First-principles data

B1 Bi3 O9 Te1 (space group P63); LAK; computed direct gap E_g^dir: 3.59 eV
CoBr2 (space group P-3m1); PBE+U; computed direct gap E_g^dir: 2.30 eV [lab value: CoBr2 (P-3m1): band gap = 3.0 eV (film, 1 layer, scanning tunnelling spectroscopy)]
Ir1 Se2 (space group Pnma), r2SCAN-optimized structure; B3LYP; computed direct gap E_g^dir: 1.42 eV
Nowotny–Juza LiZnN, r2SCAN-optimized structure; LC-ωPBE; computed direct gap E_g^dir: 6.95 eV [lab value: band gap = 1.98 eV (photoacoustic spectroscopy)]
ThOSe (space group P4/nmm); HSEsol; computed direct gap E_g^dir: 1.39 eV [lab value: band gap = 1.65 eV (single crystal, single-crystal optical absorption)]
CdSc2S4 thiospinel; LAK; computed direct gap E_g^dir: 1.70 eV [lab value: optical gap = 2.3 eV (spinel, optical absorption)]
Cl1 Mo1 Na3 O4 (space group P4/nmm); LAK; computed direct gap E_g^dir: 4.82 eV
Ag2 Cr1 O4 (space group Pnma); r2SCANh; computed direct gap E_g^dir: 2.45 eV
pyrophanite (MnTiO3) (space group R-3), after r2SCAN+U structural relaxation; r2SCANh; computed direct gap E_g^dir: 3.16 eV
CdCl2-type NiCl2 (space group R-3m); r2SCAN+rVV10; computed direct gap E_g^dir: 2.52 eV [lab value: band gap = 4.7 eV (single crystal, 100 K, photoconductivity)]
Tl2Cd2(SO4)3 (space group P213); revPBE; computed direct gap E_g^dir: 3.76 eV
perovskite SmCrO3; r2SCAN+D3 (remark: 4f levels left out); computed direct gap E_g^dir: 2.55 eV
KAg2SbS3 (space group P-1); vdW-DF2; computed direct gap E_g^dir: 1.72 eV
Sn2P2Se6 (space group P21/c), on the r2SCAN+rVV10 structure; HSE06 with spin-orbit coupling; computed direct gap E_g^dir: 1.85 eV [lab value: band gap = 1.73 eV (single crystal)]
Cs2AgInCl6 double perovskite (space group Fm-3m); hybrid DFT (HSE06); computed direct gap E_g^dir: 2.62 eV
Cr1 F3 (space group R-3c); vdW-DF2; computed direct gap E_g^dir: 1.96 eV